DFT results

Ga3S2Se [Cm], 2D sheet, 2 layers; HISS; calculated lowest direct bandgap: 3.136 eV; direction-averaged hole mass mh (harmonic mean): 5.195 m_e
(0001) Mo3RbSe3 surface [P6_3/m], 8.9 Å film; HISS+SOC; calculated lowest direct bandgap: 0.666 eV
(010) BrNaO2 surface [P2_1/c], 17.0 Å film; DFT-HSE06; calculated lowest direct bandgap: 3.692 eV
SiC [R3m], sheet, 3 layers; HISS; calculated lowest direct bandgap: 3.077 eV; direction-averaged hole mass mh (harmonic mean): 1.036 m_e [experiment: bulk SiC (3C, F-43m): smallest direct gap 6.0 eV (298 K)]
KP2RbZn2 [P-3m1]; DFT (LDA); calculated lowest direct bandgap: 0.678 eV
AlIn2N4Sc [I-4]; MS0; calculated lowest direct bandgap: 2.185 eV
(010) Br3K surface [P-1], 12.3 Å film; DFT-HSE06; calculated lowest direct bandgap: 1.829 eV
(100) Hg3STe2 surface [Cmc2_1], 20.0 Å film; DFT-r2SCAN; calculated lowest direct bandgap: 0.406 eV
Mg2ZnO3 [Ama2]; DFT-HSE06; calculated lowest direct bandgap: 3.686 eV
INaNiO6 [P312]; DFT-HSE06; calculated lowest direct bandgap: 3.412 eV
InSbSnS [R3m], (11-20) surface, 4.8 Å film; HISS+SOC; calculated lowest direct bandgap: 2.010 eV
ordered In0.5Al0.5S [C2]; DFT-HSE06; calculated lowest direct bandgap: 2.240 eV; direction-averaged hole mass mh (harmonic mean): 1.023 m_e
Fr2I5Na3 [C2/m]; HSE03; calculated lowest direct bandgap: 4.202 eV; direction-averaged hole mass mh (harmonic mean): 0.996 m_e
RbCdGeAs2 [P-1], (110) surface, 12.5 Å film; DFT-HSE06; calculated lowest direct bandgap: 1.522 eV
orthorhombic P2Si [Pnma]; HSE06+D3(BJ); calculated lowest direct bandgap: 1.995 eV [experiment: smallest direct gap 2.26 eV (orthorhombic layered, polarisation-resolved reflectance contrast)]
Br6CaTh [Pmma]; HSE06+D3(BJ); calculated lowest direct bandgap: 3.249 eV
(001) BaO4Te surface [P2_1/c], 20.3 Å film; MGGAC; calculated lowest direct bandgap: 3.578 eV
(001) ClNaO2 surface [C2/c], 11.4 Å film; DFT-HSE06; calculated lowest direct bandgap: 4.504 eV
Cl2F2La2Se [R-3m]; vdW-DF2; calculated lowest direct bandgap: 2.348 eV
(11-20) HSSc surface [P-6m2], 6.9 Å film; HSE03; calculated lowest direct bandgap: 2.231 eV
(010) AlGa3N6Sc2 surface [Cmmm], 6.4 Å film; r2SCAN+rVV10; calculated lowest direct bandgap: 0.369 eV
SnGe2Se2Te [Cmc21], (110) surface, 5.7 Å film; DFT-HSE06; calculated lowest direct bandgap: 1.750 eV
SSr, thin (001)-oriented layer, about 15 Å thick; BLYP; calculated lowest direct bandgap: 2.526 eV
(010) ordered Mg0.5Zn0.5S surface [Pmc2_1], 6.8 Å film; DFT-HSE06; calculated lowest direct bandgap: 4.018 eV
Ca2Ni3O8 [C2/m], (110) surface, 10.0 Å film; DFT-HSE06; calculated lowest direct bandgap: 2.049 eV
S4SnTe [Pmn2_1], 2D sheet, 2 layers; HSE06+D3(BJ); calculated lowest direct bandgap: 1.597 eV; direction-averaged hole mass mh (harmonic mean): 0.513 m_e
Hf2N2O [P2_1/m]; DFT-r2SCAN; calculated lowest direct bandgap: 2.204 eV
(001) Al2GaInO6 surface [C2/c], 7.8 Å film; HSE12s+SOC; calculated lowest direct bandgap: 3.280 eV
(110) cubic ILi surface, 6.3 Å film; GW (G0W0 from r2SCAN); calculated lowest direct bandgap: 6.062 eV [experiment: bulk ILi (Fm-3m): band gap 5.9 eV]
(11-20) AgCuF6 surface [R-3], 7.9 Å film; DFT-HSE06; calculated lowest direct bandgap: 1.322 eV; largest single-site spin moment (m_max): 0.066 Bohr magnetons
(110) AlNbO4 surface [I4_1md], 9.1 Å film; r2SCAN+D3(BJ); calculated lowest direct bandgap: 3.031 eV
m-GaTe; rev-vdW-DF2; calculated lowest direct bandgap: 0.673 eV [experiment: band gap 1.66 eV (layered, 300 K)]